When the indium aluminum arsenide InAl2As3 in Imm2, orthorhombic is calculated with PBEsol0, the calculated band gap Eg is 2.44 eV.
We ran r2SCAN+rVV10 on the calcium gallium oxide CaGa2O4 in Fd-3m, cubic and found that its mean atomic volume is 11.6 Å3/atom. As measured, CaGa2O4 (P21/c) has a volume of 13.29 Å³/atom (diffraction).